Within vdW-DF3-opt2, tetragonal PtPd₂Cd in P4/mmm, no. 123 is found to have an average volume per atom of 15.9 Å3/atom.
LiNbO3-type ZnSnO3 in R3c (+1.5% uniaxial strain along [0001]) was studied in PBEsol+D3(BJ), where its average volume per atom equals 11.2 Å3/atom.
Within vdW-DF-cx, rhombohedral VNb₂C₂ in R-3m, no. 166 is found to have an average volume per atom of 11.8 Å3/atom.
pyrite-type ruthenium dioxide was studied in PBEsol, where its average volume per atom equals 9.3 Å3/atom. Experiment gives RuO2 (P42/mnm) a volume of 10.46 Å³/atom (diffraction).
cubic Ca₃GaO in Pm-3m, no. 221 (under biaxial strain of +0.8% in the (001) plane) was studied in PBEsol (remark: doubtful: the k-mesh, or the interpolation on it, may be too coarse), where its average volume per atom equals 21.5 Å3/atom.
Within MACE-MPA-0 (machine-learned potential), KInO2 in R3m is found to have an average volume per atom of 15.2 Å3/atom.
tetragonal Mo₂WAl in P4/mmm, no. 123 was studied in MS-PBEl, where its average volume per atom equals 15.4 Å3/atom.
Within PBEsol, tetragonal ordered BeSe₀.₂₅Te₀.₇₅ in P-4m2, no. 115 (pressurized to 2 GPa) is found to have an average volume per atom of 20.2 Å3/atom.
Within LDA, cubic SrYAl₄ in F-43m, no. 216 is found to have an average volume per atom of 20.6 Å3/atom.
cubic ordered Sn₀.₅Ge₀.₅ in F-43m, no. 216 (under biaxial strain of -0.75% in the (110) plane) was studied in r2SCAN, where its average volume per atom equals 28.4 Å3/atom.
Within MACE-MPA-0 (machine-learned potential), tetragonal Rh₂ZnB₂ in I4/mmm, no. 139 (remark: doubtful: it relaxed to a cell whose proportions differ from the given one's by over 8%) is found to have an average volume per atom of 11.2 Å3/atom.
Within LDA, trigonal K₃HCl₂ in P-3m1, no. 164 (+1.5% strain applied along the [11-20] axis) is found to have an average volume per atom of 25.7 Å3/atom.
hexagonal ordered Ge₀.₅Si₀.₅C in P-6m2, no. 187 (+1% strain applied along the [1-100] axis) was studied in rev-vdW-DF2, where its average volume per atom equals 15.1 Å3/atom.
tetragonal Ba₂SrLa₃Ca₆ in I4mm, no. 107 (under biaxial strain of +3% in the (110) plane) was studied in HSE06, where its average volume per atom equals 48.6 Å3/atom.
tetragonal SrCdIn₂Ge in I4mm, no. 107 was studied in SevenNet-l3i5 (machine-learned potential) (remark: doubtful: it relaxed to a cell whose proportions differ from the given one's by over 8%), where its average volume per atom equals 27.4 Å3/atom.
SrTiF5 in C2/c was studied in optPBE-vdW, where its average volume per atom equals 17.0 Å3/atom.
tetragonal ordered Hf₀.₅Ti₀.₅Au in P4mm, no. 99 (under biaxial strain of -2.25% in the (001) plane) was studied in LDA, where its average volume per atom equals 16.9 Å3/atom.
Within SevenNet-0+D3(BJ) (machine-learned potential), monoclinic ordered Mg₀.₂₅Cd₀.₂₅Zn₀.₅Te₀.₅S₀.₅ in Cm, no. 8 is found to have an average volume per atom of 25.8 Å3/atom.
Within LDA, tetragonal Mg₂Sc₂Cu in I4/mmm, no. 139 is found to have an average volume per atom of 19.2 Å3/atom.
Within PBEsol, monoclinic ordered Mg₀.₂₅Zn₀.₇₅S₀.₅Se₀.₂₅Te₀.₂₅ in Pm, no. 6 is found to have an average volume per atom of 22.9 Å3/atom.
Within r2SCAN, triclinic CaGe₂O₅ (under biaxial strain of -1% in the (100) plane) is found to have an average volume per atom of 11.2 Å3/atom. In experiments on unstrained CaGe2O5 (P-1), the volume is 11.35 Å³/atom (diffraction).
Within r2SCAN, tetragonal CaCu₄Zn₂ in I4/mmm, no. 139 is found to have an average volume per atom of 14.6 Å3/atom.
K2TeCl4 in I4/mmm was studied in PET-MAD-S 1.6 (machine-learned potential), where its average volume per atom equals 31.2 Å3/atom.
monoclinic Al₄N₃P in Pm, no. 6 (under biaxial strain of +1.5% in the (001) plane) was studied in r2SCAN, where its average volume per atom equals 12.7 Å3/atom.
trigonal W₂AgCuAl₈ in P312, no. 149 was studied in PBEsol, where its average volume per atom equals 15.1 Å3/atom.
NaRbK2OI2 in I4mm was studied in PET-MAD-S 1.6 (machine-learned potential), where its average volume per atom equals 34.2 Å3/atom.
tetragonal ordered In₀.₈Ga₀.₂As in I-4, no. 82 was studied in MACE-MPA-0 (machine-learned potential), where its average volume per atom equals 28.5 Å3/atom.
monoclinic CsVOBr₂Cl₂ in C2, no. 5 was studied in WC, where its average volume per atom equals 30.4 Å3/atom.
tetragonal Sr₂Ca₄GeO₈ in I4/mmm, no. 139 was studied in PBEsol, where its average volume per atom equals 14.7 Å3/atom.
Within optPBE-vdW, L12 TaCo₃ in Pm-3m, no. 221 is found to have an average volume per atom of 12.1 Å3/atom. When it is measured, the volume is 12.36 Å³/atom (diffraction).
Within r2SCAN, tetragonal ordered Mg₀.₅Zn₀.₅Se₀.₂₅Te₀.₇₅ in P-4m2, no. 115 is found to have an average volume per atom of 29.5 Å3/atom.
MgZrAuPd in F-43m was studied in HSE06, where its average volume per atom equals 18.0 Å3/atom.